Computed values

Formula  Space group  System  Functional  Remark  Work function [eV]  expt.
6R-TaS2  -  ultrathin sheet, 2 layers  r²SCAN  doubtful  6.04  TaS2 (P63/mmc): work function 5.6 eV
monoclinic SnTiS4  C2/m  ultrathin sheet, 2 layers  DFT-LDA  -  6.54  -